DFT results

We ran r2SCAN on ThFe2B2 (P6222) and found that its volume per atom is 13 Å3/atom. When monoclinic Cs2AgCu2BeF10 (Cm) is calculated with r2SCAN+U (remark: the magnetic order is undecided), the magnetization M is 0.1 μ_B/atom. When orthorhombic BaTiS3 (Pna21) is calculated with G0W0@r2SCAN (with r2SCAN's spin-orbit coupling added), the theoretical spin-orbit-corrected G0W0 minimum direct gap is 1.41 eV and the theoretical difference between the direct and fundamental band gaps (G0W0+SOC) is 0.00 eV. We ran r2SCAN on tetragonal K4Ag6BaF24 (I4) and found that its magnetization M is 0.0 μ_B/atom. We ran r2SCAN+rVV10 on trigonal Sn3As4 (P-3m1) and found that its density is 5.62 g/cm3, its atomization energy per atom is 3.23 eV per atom and its DOS at the Fermi level is 0.017 per eV per atom. We ran r2SCAN on rhombohedral ThVN3 (R3c) and found that its compression modulus is 167 GPa. When Co5Ni (P-62m) is calculated with r2SCAN, the magnetization M is 1.6 μ_B/atom. In the lab, AlTaO4 (C2/m) shows a volume of 11.73 Å³/atom (diffraction). When monoclinic AlTaO4 (Cm) (non-spin-polarized) is calculated with r2SCAN, the volume per atom is 12 Å3/atom. We ran HSE06 fit to orders on TiV2O4 (Fd-3m) (transition: Néel) and found that its Curie-Weiss temperature from HSE06 energy mapping is -1301 K. When trigonal Cu3Ga2P4 (P3m1) is calculated with r2SCAN+rVV10, the volume per atom is 17 Å3/atom. When TaSn (P-3m1) is calculated with r2SCAN, the density is 9.36 g/cm3, the energy relative to competing phases is 90 meV atom⁻¹, the atomization energy per atom is 5.57 eV per atom and the DOS at the Fermi level is 0.62 per eV per atom. When ZrTaV2Se6 (R-3) is calculated with r2SCAN+rVV10, the density is 6.53 g/cm3, the energy relative to competing phases is 109 meV atom⁻¹, the atomization energy per atom is 5.13 eV per atom and the DOS at the Fermi level is 0.22 per eV per atom. We ran r2SCAN+U on SnV3O8 (P1) and found that its density is 5.34 g/cm3 and its energy relative to competing phases is 32 meV atom⁻¹. When ScTaO3S (P-1) is calculated with r2SCAN+rVV10, the E_f is -3.0 eV per atom. We ran r2SCAN+U on monoclinic Ti2OsO6 (P21/c) and found that its shear modulus G is 95 GPa and its modulus of elasticity in tension is 253 GPa. When monoclinic Ge2TeS6 (P2) is calculated with r2SCAN+rVV10, the magnetization M is 0.0 μ_B/atom. We ran r2SCAN on tetragonal La2CoBi4 (P-4m2) and found that its shear modulus G is 32 GPa and its modulus of elasticity in tension is 81 GPa. We ran r2SCAN on monoclinic Zr5O3 (C2/m) and found that its volume per atom is 15 Å3/atom. When trigonal ScZnPS (P3m1) is calculated with r2SCAN+rVV10, the volume per atom is 19 Å3/atom. When monoclinic MnFeF6 (C2/c) is calculated with r2SCAN+U, the maximum on-site magnetic moment is 4.08 μB and the min(E_non-FM) − EFM is -51.5 meV per magnetic atom. When the rhombohedral In2Sb2S(01-12) surface (R-3m) is calculated with r2SCAN+rVV10 (remark: perhaps lowered by a distortion), the surface formation energy is 0.2 J/m². When monoclinic RuSF2 (P21/m) is calculated with r2SCAN+rVV10, the density is 4.99 g/cm3, the energy relative to competing phases is 168 meV atom⁻¹, the atomization energy per atom is 4.21 eV per atom and the DOS at the Fermi level is 0.50 per eV per atom. We ran r2SCAN on orthorhombic Zr2TiN4 (Pnma) and found that its density is 6.22 g/cm3, its energy relative to competing phases is 39 meV atom⁻¹ and its atomization energy per atom is 6.77 eV per atom. When orthorhombic LaRuF7 (Pna21) is calculated with r2SCAN+rVV10, the E_f is -3.1 eV per atom. When triclinic Fe8BeB15 (P1) is calculated with r2SCAN (remark: the magnetic order is undecided), the maximum on-site magnetic moment is 0.17 μB, the μ0M is 0.05 T, the absolute value of the spin polarization at EF is 67 % and the min(E_non-FM) − EFM is 3 meV per magnetic atom. When monoclinic LaHfO2(AsO4) (P2/c) is calculated with r2SCAN+rVV10, the density is 7.05 g/cm3, the energy relative to competing phases is 25 meV atom⁻¹ and the atomization energy per atom is 6.49 eV per atom. When hexagonal ScZrNi2Si2 (P-6m2) is calculated with r2SCAN, the density is 5.63 g/cm3, the atomization energy per atom is 5.57 eV per atom and the DOS at the Fermi level is 0.654 per eV per atom. Experimentally, V3B4 (Immm) has a density of 5.44 g/cm³ (D7b, Mn3B4 type, X-ray density). When orthorhombic V3B4 (Immm) is calculated with r2SCAN, the density is 5.51 g/cm3, the energy relative to competing phases is 6 meV atom⁻¹, the atomization energy per atom is 6.42 eV per atom and the DOS at the Fermi level is 0.38 per eV per atom. When orthorhombic RbPbBi (Pnma) is calculated with HSE06, the theoretical smallest direct gap is 1.33 eV and the theoretical band gap including spin-orbit coupling is 1.07 eV. When tetragonal TiTa2AgZnSn2Ge (P4) is calculated with r2SCAN, the magnetization M is 0.0 μ_B/atom. We ran r2SCAN on the orthorhombic Pt2Al3Si(210) surface (Cmc21) and found that its work function φ is 4.7 eV. We ran r2SCAN+rVV10 on orthorhombic InNbTe3 (Amm2) and found that its E_f is -0.5 eV per atom.